MACE-MPA-0 (machine-learned potential) predicts that Zr$_2$NbSiO$_8$ [Cmmm] has a bulk modulus K of 200 GPa. MACE-MPA-0 (machine-learned potential) predicts that CaMg$_5$SnGeO$_2$ [Amm2] has a bulk modulus K of 67 GPa. PBE predicts that YN [Fm-3m] (on the lattice of InN) has a bulk modulus K of 265 GPa. PBE gives face-centered cubic iridium a bulk modulus K of 351 GPa. When it is measured, the bulk modulus is 355 GPa (fcc). SevenNet-0 (machine-learned potential) gives HfGeSi2O8 [Immm] a bulk modulus K of 254 GPa. PET-MAD-S 1.6 (machine-learned potential) predicts that PF$_4$Br [P4/nmm] has a bulk modulus K of 14 GPa. PET-MAD-S 1.6 (machine-learned potential) gives AlZrN$_2$ [R$\bar{3}$m] a bulk modulus K of 239 GPa. Stillinger-Weber (force field) predicts that Zn2Hg6SeSTe6 [R3m] has a bulk modulus K of 48 GPa. PET-OMat-S (machine-learned potential) predicts that Ir$_2$RhAl$_3$ [P4/mmm] has a bulk modulus K of 214 GPa. SevenNet-l3i5 (machine-learned potential) gives Pb$_3$HfTi$_2$O$_9$ [P4mm] a bulk modulus K of 57 GPa. MACE-MPA-0 (machine-learned potential) predicts that Cu$_2$AlGaO$_4$ [P$\bar{3}$m1] has a bulk modulus K of 151 GPa. LDA predicts that δ-tungsten mononitride [P$\bar{6}$m2] has a bulk modulus K of 425 GPa. When it is measured, the bulk modulus is 383 GPa.